Calculated properties

HSE06 hybrid DFT run on monoclinic Ca2Cr2O5 [Cm] (remark: not the ground state) finished: cell parameter a = 7.698 Å, unit-cell edge length b = 14.89 Å, cell length c = 5.356 Å
r2SCAN meta-GGA run on tetragonal Ba3Pd4Au4 [I-42m] finished: cell parameter a = 8.215 Å, cell length c = 8.215 Å
r2SCAN meta-GGA run on monoclinic Ir3Se2Te4 [C2/m] finished: cell parameter a = 19.57 Å, unit-cell edge length b = 3.941 Å, cell length c = 5.282 Å, crystallographic density D_x = 10.16 g/cm³, mean nearest-neighbour distance = 2.577 Å, angle between the a and c axes of the conventional cell = 92.40 degrees
r2SCAN meta-GGA run on hexagonal VPd3 [P6_3/mmc], point defect Ag_Pd, substitution level 1/18 finished: cell parameter a = 5.499 Å, cell length c = 4.470 Å, ⟨d⟩ from the doped site to its 12 NNs = 2.770 Å, atomic volume change ΔΩ/Ω_0 = 1.075 %
r2SCAN meta-GGA run on orthorhombic Ca2Cu4AlGe3 [C222], point defect Co_Cu (site 2 of 3), substitution level 1/12 finished: cell parameter a = 5.714 Å, unit-cell edge length b = 5.716 Å, cell length c = 10.43 Å, ⟨d⟩ from the doped site to its 4 NNs = 2.371 Å, atomic volume change ΔΩ/Ω_0 = -0.295 %
HSE06 hybrid DFT run on ecandrewsite (zinc metatitanate), point defect Ge_Ti, substitution level 1/8 finished: cell parameter a = 5.058 Å, cell length c = 13.90 Å, ⟨d⟩ from the doped site to its 6 NNs = 1.912 Å, atomic volume change ΔΩ/Ω_0 = -0.486 %
r2SCAN meta-GGA run on NbRh3 [Pm-3m] finished: cell parameter a = 3.866 Å [experiment: a = 3.865 Å (diffraction)]
r2SCAN+rVV10 run on orthorhombic CrF5 (chromium pentafluoride) [Pbcm], vanadium atom occupying a chromium lattice site, substitution level 1/4 (remark: doubtful) finished: cell parameter a = 7.540 Å, unit-cell edge length b = 7.504 Å